Computed values

NiPtFe₂B₂ (#42)
functional: revPBE
magnetization M: 0.76 μB per atom

ordered Mo₀.₅W₀.₅O₃ (#38), +0.8% biaxial strain parallel to (001)
functional: DFT (PBEsol)
energy relative to the unstrained structure: 1.602 meV/atom
mean in-plane stress σ∥ (positive = tensile): 2.288 GPa

ordered MoS₁.₅Te₀.₅ (#156), uniaxial strain ∥ [0001]: +1.5%
functional: PBE+D3(BJ)
a: 3.230 Å
unit-cell edge length c: 25.25 Å
D_calc: 6.051 g cm⁻³
avg. NN distance rNN: 2.459 Å
shortest Mo–neighbor distance in the first coordination shell: 2.396 Å
longest Mo bond length in the first coordination shell: 2.706 Å

InGaAlP3 (C2221)
functional: MACE-MPA-0+D3(BJ) (machine-learned potential)
ΔHf: -0.37 eV atom⁻¹

FeVBr₆, atomically thin sheet, +0.8% in-plane biaxial strain
functional: DFT (PBEsol)
remark: not the ground state
density of states within about 0.2 eV of the Fermi energy: 1.475 states/eV per atom
spin polarisation of the electronic states near the Fermi level: 14.03 %
largest atomic spin magnetic moment: 3.581 Bohr magnetons
energy relative to the unstrained structure: 0.451 meV/atom
mean in-plane 2D stress (positive = tensile): 0.252 N/m

InYN₂ (#65)
functional: DFT (PBE)
directionally averaged hole effective mass (harmonic mean): 0.497 m₀

ordered MoS₁.₅Se₀.₅ (#156), sheared by +1.2% between the [112̄0] and [0001] axes
functional: HSE06@PBE
theoretical E_gap: 1.16 eV
measured: MoS1.5Se0.5 (alloy, P63/mmc): optical gap = 1.79 eV (1 layer, photoluminescence)

strontium hafnate (SrHfO₃) (#38), at 10 GPa
functional: DFT (PBEsol)
theoretical E_gap: 3.75 eV
measured: SrHfO3 (cubic perovskite, Pm-3m) at ambient pressure: band gap = 6.1 eV

gamma′-Fe4C (Pm-3m)
functional: MACE-MPA-0 (machine-learned potential)
lowest ω_opt(Γ) (< 0 if imaginary): 169.2 cm^-1

Si2N2O (Cmc21), -0.5% biaxial strain in the (001) plane
functional: revPBE+D3(BJ)
average electron effective mass: 0.47 m₀

Co₃RuSi₈ (#65), at 10 GPa
functional: GFN1-xTB (tight binding)
V/N: 13.6 Å3/atom

ordered In₀.₅Ga₀.₅S₀.₅Se₀.₅ (#160), -1.6% biaxial strain parallel to (0001)
functional: HSE06@PBE
theoretical Eg (direct): 1.764 eV

Al₂GaSb₃ (#119), uniaxial strain ∥ [001]: -1%
functional: DFT (PBEsol)
lowest ω_opt(Γ) (< 0 if imaginary): 54.73 cm^-1

titanium dioxide (TiO₂) (#137), constrained to the HfO₂ lattice
functional: DFT (PBEsol)
lowest ω_opt(Γ) (< 0 if imaginary): -134.5 cm^-1
mean clamped-ion dielectric constant: 8.683
direction-averaged n(0): 2.947
birefringence (ne − no): -0.593
measured: unstrained TiO2 (P42/mnm): electronic permittivity = 6.34 (average over crystal directions); unstrained TiO2 (anatase, I41/amd): refractive index = 2.5 (visible light, approximate average value); unstrained TiO2 (rutile, P42/mnm): size of the birefringence = 0.287 (at 589 nm)

YSc2InN4 (P2/m), +2.25% biaxial strain in the (001) plane, other dimensions held
functional: MACE-MPA-0 (machine-learned potential)
energy relative to the unstrained structure: 16.74 meV/atom
mean in-plane stress σ∥ (positive = tensile): 8.907 GPa

Nb₂Hf₃Ti₂C₇ (#44), +0.75% biaxial strain parallel to (001)
functional: DFT (PBEsol)
theoretical E_gap: 0.00 eV